Computed values

r2SCAN predicts that SnRu₇O₁₆ in Cmmm has a volume of 10.7 Å³/atom.

r2SCAN gives Ti₈VMo₃Al₄ in Pmm2 a volume of 15.9 Å³/atom.

r2SCAN predicts that HgAs₂S₄ in P1 has a volume of 25.9 Å³/atom.

r²SCAN+U predicts that manganese dioxide in Pa3̄ has a volume of 8.6 Å³/atom. In the lab, MnO2 (P42/mnm) shows a volume of 9.26 Å³/atom (diffraction).

r2SCAN gives UNb₃ in P2₁/m a volume of 18.4 Å³/atom.

r2SCAN gives VWSn₂ in C2/m a volume of 21.0 Å³/atom.

r2SCAN gives LaAlZrO₅ in C2 a volume of 11.4 Å³/atom.

r²SCAN+rVV10 gives Bi₄O₅S in P1̄ a volume of 18.3 Å³/atom.

r2SCAN gives Mn2PtAl in Pnma a volume of 14.3 Å³/atom.

r²SCAN+rVV10 predicts that Cu2VS2 in P-1 has a volume of 15.0 Å³/atom.

r²SCAN+rVV10 gives HfSnWSe6 in P1 a volume of 24.8 Å³/atom.

r2SCAN predicts that gallium in Immm (spin polarization neglected) has a volume of 20.3 Å³/atom. Experimentally, Ga (Cmcm) has a volume of 18.63 Å³/atom (220 K, diffraction).

r2SCAN gives RhCuZn₂ in Fm3̄m a volume of 12.9 Å³/atom.

r²SCAN+rVV10 gives Mn5AgAs2 in Amm2 a volume of 16.0 Å³/atom.

r²SCAN+rVV10 gives thorium oxytelluride in P4/nmm a volume of 21.7 Å³/atom. Experimentally, ThOTe (P4/nmm) has a volume of 21.27 Å³/atom (100 K, diffraction).

HSE06 gives Li₁₅Mn₄O(PO₄)₃P₄ in P2 a volume of 12.3 Å³/atom.